Computed values

According to DFT-PBE, HfGeSi2O8 (space group I-4m2, #119) has a calculated band gap of 1.49 eV. According to BLYP, InGaZnO4 (indium gallium zinc oxide) (space group R3m, #160) (-3.6% uniaxial strain along [0001]) has an effective mass of electrons of 0.17 m₀. As measured, unstrained InGaZnO4 (amorphous) has an electron mass of 0.34 m_e. According to MS2, ordered Sn2.5Ge0.5C2 (space group R3m, #160) (remark: doubtful) has an average DOS within approximately ±0.2 eV of the Fermi level of 0.150 states/eV per atom. According to DFT-PBE, TaAs (tantalum arsenide) (space group I41md, #109) has an arithmetic mean of the Voigt and Reuss shear moduli of 92.76 GPa, an E_Hill of 236.7 GPa, a c11 of 285.1 GPa, a c12 of 153.4 GPa, a c13 of 121.2 GPa and a c33 of 237.8 GPa. At the PBE+D3(BJ) level, epsilon-InSe shows a lowest optical phonon frequency at Γ (imaginary shown as negative) of 20.07 1/cm. According to DFT-PBEsol, wurtzite AlAs (space group P63mc, #186) (remark: without LO-TO splitting) has a highest-frequency Γ mode without LO–TO splitting of 357 1/cm. Measurements on AlAs (zinc blende, F-43m) find a highest zone-centre phonon of 363 cm⁻¹ (Raman). According to DFT-PBE, intermetallic Fe2Co3Pd3 (space group P-4m2, #115) has a net magnetic moment μ of 1.47 μ_B/atom. According to SevenNet-l3i5 (machine-learned potential), Cu2SnO4 (copper tin oxide) (space group I-42m, #121) (remark: doubtful: it relaxed to a cell whose proportions differ from the given one's by over 8%) has a formation energy per atom of -0.76 eV per atom. According to r2SCAN+D4, LiOH (space group P4/nmm, #129) (+1% biaxial strain in the (001) plane) has a directionally averaged hole effective mass (harmonic mean) of 1.890 m₀, an E_strain of 0.290 meV/atom and a ⟨σ_∥⟩ (tension positive) of 0.781 GPa. According to MACE-MPA-0+D3(BJ) (machine-learned potential), ordered Ta0.5Nb0.5Sb (space group Imm2, #44) has an average volume per atom of 20.8 Å3/atom. At the PBE+D3(BJ) level, As (space group Cmce, #64) (at 2 GPa) shows a cell length a of 3.746 angstrom, a b-axis lattice constant of 10.64 angstrom, a unit cell dimension c of 4.141 angstrom, a mass density of 6.033 g/cc, a ⟨d_NN⟩ of 2.482 angstrom and an avg. NN distance at the As site (5 neighbors) of 2.741 angstrom. In the lab, As (arsenolamprite, Cmce) at ambient pressure shows a density of 5.577 g/cm³ (X-ray density). In the lab, As (orthorhombic black-phosphorus type, Cmce) shows a = 3.64, b = 11.09, c = 4.46 Å (X-ray diffraction, on the paper's own axes). At the DFT-PBE level, Pd2Pb (space group P63/mmc) shows a formation energy per atom of -0.12 eV per atom.